First-principles data

## AgAl3Sc4 (I4/mmm)
HSE06 hybrid DFT results
volume: 19.7 Å³/atom

## 10H-zinc monosulfide, (11-20) plane strained biaxially by -1.5%
MACE-MPA-0 (machine-learned potential) results
volume: 19.9 Å³/atom
experiment: unstrained ZnS (10-layer polytype, P63mc): volume 19.76 Å³/atom (diffraction)

## Ir2NbTiY (I-4m2)
r2SCAN meta-GGA results
volume: 19.8 Å³/atom

## ordered Mg0.5Zn0.5O (R-3m), +1.6% uniaxial strain parallel to [0001]
MACE-MPA-0 (machine-learned potential) results
volume: 10.0 Å³/atom

## B2LaN2Pt2Y (P4mm)
PET-OMat-S (machine-learned potential) results
volume: 14.0 Å³/atom

## AlBi2O6Sc (Cm)
r2SCAN meta-GGA results
volume: 13.2 Å³/atom

## NbPtZn (Cmcm)
HSE06 hybrid DFT results
remark: doubtful: it relaxed to a cell whose proportions differ from the given one's by over 8%
volume: 16.1 Å³/atom

## AlInTe3 (R3c)
PET-OMAD-S (machine-learned potential) results
volume: 29.0 Å³/atom

## HfSSe (P3m1), under 2 GPa
optB88-vdW results
volume: 22.5 Å³/atom

## manganese aluminum (P4/mmm), under 5 GPa
HISS results
remark: doubtful
volume: 14.5 Å³/atom

## Cl4Fr2I2Mn (I4/mmm)
DFT (PBEsol) results
volume: 32.3 Å³/atom

## La6Te4SO (C2/m), at 4 GPa
HSE06 hybrid DFT results
volume: 27.5 Å³/atom

## ordered Sn0.0625Ge0.75Si0.1875 (P3m1), (0001) plane strained biaxially by +1.5%
DFT (PBEsol) results
volume: 23.4 Å³/atom

## Ag2H3Rb (Immm)
DFT (PBEsol) results
volume: 14.4 Å³/atom

## Se2Te (C2), +1.6% uniaxial strain parallel to [010]
SevenNet-l3i5+D3(BJ) (machine-learned potential) results
remark: doubtful: it relaxed to a cell whose proportions differ from the given one's by over 8%
volume: 27.4 Å³/atom

## Br6K2Th (P-31m)
PET-OMat-S+D3(BJ) (machine-learned potential) results
volume: 39.4 Å³/atom